Simulation summary

compound  space group  case  functional  remark  result  experiment
AgIn  R-3m  (0001)-plane biaxial strain: +1%  GGA-PBEsol  -  lattice constant a 3.200 Å; lattice constant c 13.72 Å; density 9.119 g/cm³; mean distance to the nearest neighbour 2.939 Å; shortest distance from In to its first shell of neighbours 2.939 Å; longest distance from In to its first shell of neighbours 3.200 Å  -
LaAl3C3  P63/mmc  +2.4% biaxial strain in the (0001) plane  GGA-PBEsol  -  volume 13.8 Å³/atom  -
ordered AlAs0.5Sb0.5  P-4m2  -  revPBE  -  calculated smallest direct gap 0.716 eV  -
PbRuO4  P-421m  -1% biaxial strain in the (100) plane  GGA-PBEsol  -  energy relative to the unstrained cell 1.169 meV/atom; mean in-plane stress, positive in tension -1.281 GPa  -
TiMoN2  P3m1  -  GGA-PBE  -  density of states within about 0.4 eV of the Fermi level 0.405 states/eV per atom  -
SnO2  P6222  -  PBE0@PBE  -  calculated band gap 4.19 eV  SnO2 (rutile, P42/mnm): band gap = 3.7 eV
NiCr2O4  Fd-3m  uniaxially strained by -1.5% along [001]  GGA-PBEsol  -  volume 9.9 Å³/atom  unstrained NiCr2O4 (Fd-3m): volume = 10.24 Å³/atom (302 K, diffraction)
PtNiV2O6  Pbam  -  r²SCAN  -  net moment 0.42 μB/atom  -
Ga2Al2GeO8  C2/m  at 6 GPa  GGA-PBEsol  -  lattice constant a 11.66 Å; lattice constant b 2.933 Å; lattice constant c 9.251 Å; density 5.057 g/cm³; mean distance to the nearest neighbour 1.829 Å; shortest distance from Ge to its first shell of neighbours 1.823 Å  -
ZrO2  Pbca  -  HSE  -  calculated band gap 5.51 eV  ZrO2 (P21/c): band gap = 5.5 eV
ordered LiBa0.5Sr0.5Cl3  P4/mmm  -  GGA-PBEsol  doubtful  hole mass (harmonic mean over directions) 0.937 m_e  -
ordered InAs0.5Sb0.5  Pmn21  -  GGA-PBEsol  -  lowest optical phonon at the zone centre (negative if imaginary) 35.56 cm⁻¹  -
GeInSbTe4  -  nanosheet  PW91  doubtful  work function 5.12 eV  -
ilmenite CdSnO3  -  -  GGA-PBEsol  -  lattice constant a 5.493 Å; lattice constant c 14.99 Å; density 7.097 g/cm³; mean distance to the nearest neighbour 2.095 Å; shortest distance from Sn to another atom 2.061 Å  a = 5.453, c = 14.96 Å; CdSnO3 (perovskite type, Pnma): density = 7.615 g/cm³ (X-ray cell volume)
ordered InP0.25As0.5Sb0.25  Amm2  -  GGA-PBE  -  energy of formation -0.18 eV/atom  -
Al2NP  P3m1  +2.25% shear strain between [0001] and [1-100]  GGA-PBEsol  -  lowest optical phonon at the zone centre (negative if imaginary) 145.1 cm⁻¹  -
LaSc2FeO6  R3  -  GGA-PBEsol  doubtful  mean electron mass 5.33 m_e  -
ordered Zr0.25Ti0.75O2  P-4m2  under uniaxial strain of +1.5% in the [110] direction, other dimensions fixed  rigid-ion Morse (force field)  -  energy relative to the unstrained cell 2.680 meV/atom; uniaxial stress, positive in tension 4.603 GPa  -
NbMo4  R-3m  -  GGA-PBEsol  -  density of states within about 0.2 eV of the Fermi level 0.842 states/eV per atom  -
CdZn2S3  P3m1  -  HSE06@PBE  -  calculated smallest direct gap 2.377 eV  -
WO2Se  P4/mmm  -  PET-OMat-S (machine-learned potential)  -  volume 18.7 Å³/atom  -
Janus SnSSe  -  uniaxially strained by +3.6% along [11-20]  r2SCAN+D3(BJ)  -  static permittivity 15.9  -
PdHf2  Fm-3m  keeping the PdAl2 lattice  PET-MAD-S 1.6 (machine-learned potential)  -  lowest optical phonon at the zone centre (negative if imaginary) 207.4 cm⁻¹  -
WSSe  Cm  -  PET-OMAD-S+D3(BJ) (machine-learned potential)  -  volume 17.7 Å³/atom  -
PtNiGeSi  Pmn21  +1% uniaxial strain along [010]  GGA-PBE  -  density of states within about 0.2 eV of the Fermi level 0.314 states/eV per atom; energy relative to the unstrained cell 0.377 meV/atom; uniaxial stress, positive in tension 1.009 GPa  -
WHfS4  P-3m1  on the lattice of WMoS4  rev-vdW-DF2  -  density of states within about 0.4 eV of the Fermi level 0.166 states/eV per atom  -
simple cubic Bi  Pm-3m  -  PBE+D3(BJ)  -  density of states at the Fermi level 0.562 states/eV per atom; mean Fermi velocity 16.98 10⁵ m/s; shear modulus (Hill average) 18.33 GPa; Young's modulus (Hill average) 49.25 GPa; elastic constant C11 139.9 GPa; elastic constant C12 8.60 GPa  Bi (R-3m): shear modulus = 12 GPa (static), Young's modulus = 32 GPa (in tension)
W2MoS6  Cm  (001)-plane biaxial strain: -1.2%  CHGNet 0.3.0+D3(BJ) (machine-learned potential)  -  volume 17.3 Å³/atom  -
ThIn4C4  I4/m  -  HSE  -  calculated band gap 0.67 eV  -
Li3Co2TaO6  C2/m  -  GGA-PBEsol  -  largest spin moment on one atom 2.500 μB  -
MgAg6  I4/mmm  -0.5% uniaxial strain along [100]  vdW-DF-cx  -  volume 17.2 Å³/atom  -
cubic PbTiO3  -  -  GGA-PBE  -  calculated smallest direct gap 1.600 eV  -